Simulation summary

At the PBE level, the (10-10) surface of HfMoP (P-62m) (6.0 Å film) shows a γ_surf of 2.20 J/m^2.
According to PW91, the (11-20) Pb3Ge2Si surface (P3m1, trigonal) (6.8 Å thick) has an electronic DOS in a window of about ±0.2 eV centered on the Fermi energy of 0.402 states/eV per atom.
According to HSE03, the (100) surface of Cu2GaBSe4 (I-4) (10.8 Å film) has a calculated direct band gap of 0.876 eV.
At the MACE-MPA-0+D3(BJ) (machine-learned potential) level, P substituting for Se in MoSeTe (P-6m2) (1 in 8) shows a substitution energy of 1.17 eV.
At the LDA level, the (11-20) CV2 surface (P-3m1, trigonal) (7.2 Å thick) shows a workfunction of 4.00 eV.
At the PBEsol level, a (111)-oriented slab of TiCo3 (t ≈ 8 Å, outermost Co atoms replaced with Rh) shows a ⟨dNN⟩ of 2.476 Å, a vertical height h between the lowest and highest atoms of 6.300 Å and a shortest interatomic distance between a substituted site and the remainder of the film of 2.513 Å.
At the HSE06@PBE level, the (110) surface of rock-salt RbH (Fm-3m) (10.5 Å film) shows a calculated direct band gap of 3.330 eV. As measured, bulk RbH (Fm-3m) has an optical gap of 4.91 eV (at an unstated temperature, by optical transmission).
According to PBEsol, a Fe dopant on a Mg site in zincblende MgSe (sublattice concentration 1/27) has a lattice constant a of 5.924 Å, a doped-site bond distance d_avg, averaged over the 4 nearest neighbours of 2.449 Å and a ΔV/V (per-atom volumes) of -0.626 %.
According to PBE, a (001)-oriented slab of ordered Sn0.5Ge0.5O2 (~8 Å slab cut parallel to the {101} planes of the tetragonal parent structure) has an ionization potential of 7.26 eV.
At the rSCAN level, a neutral Zr-on-Hf antisite in HfZr2AlC4 (Pmmm) (32-atom cell) shows an electronic DOS in a window of about ±0.4 eV centered on the Fermi energy of 0.363 states/eV per atom.
At the HSE06@PBE level, ordered HfS0.75Se1.25 (Cm, monoclinic) shows a calculated direct band gap of 1.162 eV.
At the PBEsol level, WSiC2 (R3m, rhombohedral) shows an electronic DOS in a window of about ±0.2 eV centered on the Fermi energy of 0.400 states/eV per atom and an average electron speed at the Fermi level of 3.406 10⁵ m/s.